Simulation summary

[v2-sregTM] Ca3CdO4 (Pmmm), -1.5% biaxial strain in the (001) plane, other dimensions held: calculated minimum direct energy gap = 3.014 eV
[r2SCAN+rVV10] K2FeGeTe4 (I-42m): V/N = 31.7 Å3/atom
[r2SCAN+SOC] Be2Zn2TeSe3 (Pm), +2% biaxial strain in the (100) plane, other dimensions held: energy difference ΔE with respect to the unstrained lattice = 8.162 meV/atom, direction-averaged in-plane stress σ_ip (positive for tension) = 2.947 GPa
[PET-OMat-S+D3(BJ) (machine-learned potential)] Sn2SiS2Se4 (P3m1, no. 156), at 1 GPa (remark: without LO-TO splitting): highest Γ-point phonon frequency = 445 cm^-1
[PET-MAD-S 1.6 (machine-learned potential)] ordered Si0.5Ge0.125Sn0.375 (Cmm2, no. 35), +3% biaxial strain in the (001) plane: V/N = 26.4 Å3/atom
[SOGGA11-X] Sr4GeSn (R-3m): calculated minimum direct energy gap = 2.197 eV
[HSE06] MoNa2Br6 (R-3, no. 148), -1.5% uniaxial strain along [11-20] (remark: doubtful): calculated band gap E_g = 1.12 eV
[PBEsol] CuGaI4 (I-4): calculated minimum direct energy gap = 1.704 eV
[PBEsol] Mg2Hg4Te5Se (Cm): Voigt–Reuss–Hill shear modulus = 13.07 GPa, VRH Young's modulus = 35.41 GPa, maximum zone-centre phonon frequency ω_max of the modelled cell = 274.8 cm^-1, mixing energy relative to MgHg2Te3 and MgHg2Se3 in the Imm2 structure = -5.266 meV/atom, Hill-averaged Poisson ratio = 0.354, longitudinal sound speed in the polycrystalline material = 2.966 km s⁻¹
[r²SCAN] Ca4OS3 (Pmn2_1, no. 31) (remark: without LO-TO splitting): highest Γ-point phonon frequency = 380 cm^-1
[SCAN] SrPbO3 (I4/mcm) (remark: doubtful: it includes the strain energy of another functional's geometry): heat of formation = -1.90 eV per atom; vs observed: SrPbO3 (Pnma): formation enthalpy = -949.4 kJ/mol (powder, 298.15 K, isoperibol solution calorimetry in 6M HCl)
[PBEsol] ZnSnS2 (R-3m, no. 166): elastic tensor component C33 = 109.8 GPa, elastic tensor component C44 = 30.18 GPa, Hill-averaged Poisson ratio = 0.356, longitudinal sound speed in the polycrystalline material = 4.536 km s⁻¹, isotropic aggregate V_S = 2.146 km s⁻¹, Debye temperature from elastic wave velocities = 266.8 K
[MACE-MPA-0+D3(BJ) (machine-learned potential)] Y2H2Se3S (Pm): V/N = 22.9 Å3/atom
[PBEsol] Ta4ON (I-4m2, no. 119): V/N = 13.0 Å3/atom
[optB86b-vdW] TiZrHfTeS5 (P1, no. 1) (remark: doubtful: it includes the strain energy of another functional's geometry): mixing energy relative to HfZrTiS6 and HfZrTiTe6 in the R3 structure = 10.46 meV/atom
[GFN1-xTB (tight binding)] TiO2 (titania) (Pna2_1, no. 33): V/N = 21.2 Å3/atom; vs observed: TiO2 (P42/mnm): volume = 10.41 Å³/atom (diffraction)